DFT results

TPSS predicts that CaZn2Sb2 in P-3m1 (at 3 GPa) has a density of states within about 0.2 eV of the Fermi level of 0.035 states/eV per atom.
DFT (PBE) predicts that C15 LaIr₂ (remark: doubtful) has a density of states within about 0.2 eV of the Fermi level of 0.552 states/eV per atom.
DFT (PBEsol) predicts that Co₂ZrSi₂ in I4/mmm (under 20 GPa) has a density of states within about 0.2 eV of the Fermi level of 0.430 states/eV per atom, a shear modulus (Hill average) of 148.1 GPa, a Young's modulus (Hill average) of 378.3 GPa, an elastic constant C11 of 433.4 GPa, an elastic constant C12 of 211.3 GPa and an elastic constant C13 of 198.4 GPa.
DFT (PBEsol) gives B1 hafnium carbide a density of states within about 0.2 eV of the Fermi level of 0.144 states/eV per atom, a shear modulus (Hill average) of 194.8 GPa, a Young's modulus (Hill average) of 466.0 GPa, an elastic constant C11 of 556.2 GPa, an elastic constant C12 of 105.0 GPa and an elastic constant C44 of 176.7 GPa. In the lab, HfC (Fm-3m) shows a shear modulus of 193 GPa (300 K), a Young's modulus of 461 GPa (B1 NaCl, 298 K), a C11 of 500 GPa, a C12 of 114 GPa (B1 NaCl, 298 K) and a C44 of 180 GPa.
DFT (PBE) predicts that Ta in Im-3m has a density of states within about 0.2 eV of the Fermi level of 1.352 states/eV per atom, a mean Fermi velocity of 5.867 10⁵ m/s, a Drude plasma energy (mean over directions) of 8.723 eV and a resistivity times mean free path, ρλ (mean over directions) of 4.281 10⁻¹⁶ Ω m². Measurements on it find a plasma energy of 6.2 eV.
DFT-LDA gives GaAlSb2 in R-3m a density of states within about 0.2 eV of the Fermi level of 0.525 states/eV per atom and a mean Fermi velocity of 9.231 10⁵ m/s.
DFT (PBE) predicts that L12 TiPd₃ (in the TiZn₃ lattice) (remark: doubtful) has a density of states within about 0.2 eV of the Fermi level of 0.355 states/eV per atom.
DFT (PBE) predicts that Ni₃CdP in Pm3̄m has a density of states within about 0.2 eV of the Fermi level of 0.444 states/eV per atom.